Computed values

At the PET-MAD-S 1.6 (machine-learned potential) level, Zr8CN3 in C222, no. 21 (at a pressure of 4 GPa) shows a mean atomic volume of 16 Å³ per atom.

At the r2SCAN+D3(BJ) level, MgZnSe2 in P3m1 shows a direction-averaged hole mass mh (harmonic mean) of 0.424 m₀.

According to DFT (PBE), zinc-blende InSb in F-43m has a mean atomic volume of 37 Å³ per atom. Experimentally, InSb (F-43m) has a volume of 33.85 Å³/atom (diffraction).

At the DFT (PBEsol) level, ZrNbO4 in R-3m, no. 166 (under uniaxial strain of -2.25% in the [11-20] direction, other dimensions fixed) shows a calculated electronic band gap of 0.0 eV.

At the DFT (PBEsol) level, Cd2Zn3O5 in I-4m2, no. 119 shows a mean atomic volume of 13 Å³ per atom.

According to DFT (r2SCAN), La2TiAlSe6 in P4/mmm, no. 123 has an electronic DOS g(EF) of 0.494 states/eV per atom.

According to vdW-DF2, HfTi3 in Imm2, no. 44 (+2.4% uniaxial strain parallel to [100]) has a density of states within about 0.2 eV of the Fermi energy of 1.214 states/eV per atom, a mean magnitude of the group velocity on the Fermi surface of 2.436 10⁵ m/s, a strain energy Es of 3.514 meV per atom and a longitudinal stress in uniaxial tension (+) or compression (−) of 2.022 GPa.

At the PET-OMat-S (machine-learned potential) level, Sc2YN3 in I4/mmm, no. 139 shows a mean atomic volume of 13 Å³ per atom.

According to PET-MAD-S 1.6+D3(BJ) (machine-learned potential), SrPbTi2O6 in I4mm, no. 107 (+0.75% uniaxial strain parallel to [100]) has a strain energy Es of 0.544 meV per atom and a longitudinal stress in uniaxial tension (+) or compression (−) of 1.894 GPa.

According to DFT (PBE), PbTi2SnO6 in P4/mmm, no. 123 (at a pressure of 3 GPa) (remark: without LO-TO splitting) has an ω_max(Γ) of 698 cm⁻¹.

According to PET-OMat-S (machine-learned potential), ScRh3Co3P4 in Pm, no. 6 has a compression modulus of 198 GPa.

At the optB88-vdW level, 2H-WS2 in P63/mmc (+3% biaxial strain in the (0001) plane) shows a calculated Eg (direct) of 1.397 eV. In the lab, WS2 (P63/mmc) shows a smallest direct gap of 1.97 eV (roughly, as the A exciton's energy, at an unstated temperature, by spectroscopic ellipsometry, on exfoliated multilayer flakes).

At the MACE-MPA-0 (machine-learned potential) level, ZrFe6Ge6 in P6/mmm (+1.2% biaxial strain in the (11-20) plane) shows a strain energy Es of 3.473 meV per atom and an avg. in-plane stress (+ = tension) of 3.278 GPa.

At the DFT (r2SCAN) level, Mg2Si in Fm-3m, no. 225 shows a mean atomic volume of 21 Å³ per atom. Experimentally, Mg2Si (Fm-3m) has a volume of 21.22 Å³/atom (diffraction).

According to WC, CaCdAl in P-62m has a density of states within about 0.2 eV of the Fermi energy of 0.580 states/eV per atom.

At the PET-OMat-S (machine-learned potential) level, KFeSe2 in C2/c (-3% biaxial strain in the (001) plane) (remark: not the ground state) shows a mean atomic volume of 27 Å³ per atom.

According to DFT (r2SCAN), NiZrO3 in R3c, no. 161 (remark: doubtful) has a direction-averaged hole mass mh (harmonic mean) of 6.117 m₀.

According to PBE+D3(BJ), ZrMo2O8 in P-3m1, no. 164 ((0001) biaxial strain, ε = -1.5%) has a static k value of 11.

According to DFT (PBE), LaAgSb2 in P4/nmm, no. 129 has a density of states within about 0.2 eV of the Fermi energy of 0.284 states/eV per atom.

According to WC, Li2SeO in P63mc, no. 186 (keeping the Li2SO lattice) has a density of states within about 0.2 eV of the Fermi energy of 0.225 states/eV per atom.

At the vdW-DF-cx level, Fe2Pt2PdNi3 in Pmm2 (-4.5% uniaxial strain along [001]) shows a total magnetic moment per atom of 1.1 μB/atom.

At the DFT-LDA level, TiVSiGe in Pmm2, no. 25 (remark: doubtful: it includes the strain energy of another functional's geometry) shows a formation energy per atom of -0.3 eV atom⁻¹.

At the MACE-MPA-0 (machine-learned potential) level, γ-MgAgSb shows a lowest Γ-point phonon frequency excluding acoustic modes (imaginary reported as negative) of 112.7 cm⁻¹.

According to PBE+D3(BJ), Hf3S4Se2 in P-3m1, no. 164 (P-3m1 ordering, 33% unlike pairs) has a formation energy per atom of -1.6 eV atom⁻¹.

According to PET-MAD-S 1.6 (machine-learned potential), Ga3AsSb2 in Cm, no. 8 (ordered Cm structure) has a mean atomic volume of 27 Å³ per atom.

According to DFT (PBEsol), CoNi3B2 in Fmm2, no. 42 (under uniaxial strain of +2% in the [001] direction, other dimensions fixed) has a total magnetic moment per atom of 0.1 μB/atom.

According to hybrid DFT (HSE06), In4YAs3N8 in P3m1, no. 156 (keeping the In4YSc3N8 lattice) has a calculated electronic band gap of 0.0 eV.

According to LDA (VWN), Ni3Cu3Sn2 in R3m, no. 160 (at a pressure of 3 GPa) has a density of states within about 0.2 eV of the Fermi energy of 0.444 states/eV per atom.

According to SevenNet-0+D3(BJ) (machine-learned potential), reidite (ZrSiO4) in I41/a (-1% biaxial strain in the (001) plane) has a strain energy Es of 2.674 meV per atom and an avg. in-plane stress (+ = tension) of -4.323 GPa.

At the DFT (PBEsol) level, NaCl-type AgCl ((110) biaxial strain, ε = -1.5%) shows a crystallographic density Dx of 5.936 g/cm^3, an average nearest-neighbor distance of 2.682 Å, a shortest center-to-vertex distance in the Ag coordination polyhedron of 2.682 Å, a longest center-to-vertex distance in the Ag coordination polyhedron of 2.735 Å and a (110) out-of-plane strain of 2.391 %. Experiment gives unstrained AgCl (Fm-3m) a density of 5.56 g/cm³ (single crystal, 293 K).

According to DFT (PBE), GeZrO4 in Pmmn, no. 59 has a formation energy per atom of -2.3 eV atom⁻¹.

According to DFT (PBE), Ga3AlP2As2 in Pmm2, no. 25 (-1% uniaxial strain parallel to [001]) has a longest center-to-vertex distance in the Al coordination polyhedron of 2.456 Å and an average strain perpendicular to the loading direction of 0.306 %.